First-principles data

With optB88-vdW, we obtain for HfTiPb2O6 (space group #25) (under biaxial strain of -1% in the (001) plane) (remark: doubtful) a mh* (harmonic average over directions) of 0.520 m₀. Calculations on InLiO (space group P4222) with DFT-PBE yield an average DOS within approximately ±0.4 eV of the Fermi level of 0.301 states/eV per atom. With PET-OMat-S (machine-learned potential), we obtain for Ni3Pd3FeMn (space group #115) (under biaxial strain of +1% in the (001) plane) a V/N of 13.2 Å³/atom. Calculations on NiFeB2 (space group #74) with MS2 (remark: doubtful: it includes the strain energy of another functional's geometry) yield a relative energy vs. I-4m2 ordering of 19.88 meV per atom. With DFT-PBE, we obtain for Hf2SnBaO6 (space group #123) a theoretical minimum vertical band gap of 3.152 eV. With DFT-PBEsol, we obtain for GaInSc2O6 (space group #146) (+2.4% strain along [11-20], no Poisson relaxation) (remark: doubtful) a mh* (harmonic average over directions) of 1.443 m₀ and an energy difference ΔE with respect to the unstrained lattice of 5.854 meV per atom. With DFT (LDA), we obtain for HfSi2O6 (space group #21) a V/N of 16.8 Å³/atom. With DFT-PBEsol, we obtain for Ni8CoPt3 (space group #47) a total magnetic moment per atom of 0.67 μB/atom. With DFT-PBEsol, we obtain for SnNiTi5Ge (space group #38) an average DOS within approximately ±0.2 eV of the Fermi level of 1.061 states/eV per atom. With optB88-vdW, we obtain for Ba3GeS4 (space group Pm-3m) (on the lattice of Ba3SnS4) a theoretical minimum vertical band gap of 1.448 eV. With PET-OMat-S (machine-learned potential), we obtain for Bi2SbSe3 (space group #156) (remark: doubtful: it includes the strain energy of another functional's geometry) an E_f of -0.24 eV atom⁻¹. With MACE-MPA-0+D3(BJ) (machine-learned potential), we obtain for CdSn3O4 (space group P4mm) a V/N of 17.8 Å³/atom. With rev-vdW-DF2, we obtain for SnPtS2Se2 (space group P3m1) a lattice constant a of 3.722 Å, a unit-cell parameter c of 11.04 Å, a density of 6.721 g/cm³, a mean nearest-neighbor separation of 2.558 Å, a minimum first-shell coordination distance d_min of Sn of 2.619 Å and a d_max from Sn to its first coordination shell of 2.698 Å. With PBEsol+U, we obtain for Sn2ScKO6 (space group #25) a theoretical bandgap energy of 1.32 eV. Calculations on Ti2NbHfSi4 (space group #47) ((100) biaxial strain, ε∥ = +1.5%, ε⊥ = 0) with DFT-PBEsol yield a mean nearest-neighbor separation of 2.614 Å, a minimum first-shell coordination distance d_min of Hf of 2.705 Å and a d_max from Hf to its first coordination shell of 3.005 Å. Experiment gives SrCd (Pm-3m) a volume of 32.07 Å³/atom (diffraction). Calculations on SrCd (space group Pm-3m) with PBEsol+D3(BJ) yield a V/N of 29.6 Å³/atom. Calculations on GaAl3O6 (space group #146) (under 4 GPa pressure) with DFT (LDA) yield a V/N of 8.6 Å³/atom. Calculations on Al2InScO6 (space group #146) with DFT-PBEsol yield an E_f of -2.83 eV atom⁻¹. With DFT-PBE, we obtain for PbTiCa2O6 (space group #123) an E_f of -2.20 eV atom⁻¹. Calculations on TiZrGe2Si2 (space group #22) (under biaxial strain of -1.5% in the (001) plane) with DFT-PBE yield an average DOS within approximately ±0.2 eV of the Fermi level of 0.363 states/eV per atom, an energy difference ΔE with respect to the unstrained lattice of 6.944 meV per atom and an avg. in-plane stress (+ = tension) of -4.493 GPa. With DFT-PBEsol, we obtain for Sn3Na (space group #221) (uniaxially strained by -2.4% along [001]) a min. optical phonon freq. at Γ (imag. as negative) of 45.66 cm^-1. Calculations on CuAlO2 (space group I4mm) (at 8 GPa) with r²SCAN+D3(BJ) yield an average DOS within approximately ±0.2 eV of the Fermi level of 0.280 states/eV per atom and a mean Fermi velocity ⟨vF⟩ of 3.074 10⁵ m/s. With DFT (LDA), we obtain for SnCu2Ag (space group #6) a lattice constant a of 4.793 Å, a b-axis lattice constant of 4.323 Å, a unit-cell parameter c of 5.732 Å, a density of 9.893 g/cm³, a mean nearest-neighbor separation of 2.629 Å and a conventional unit cell angle β of 91.19 deg. Calculations on ScBiO3 (space group Cm) with DFT-PBE (remark: doubtful) yield a mh* (harmonic average over directions) of 1.676 m₀.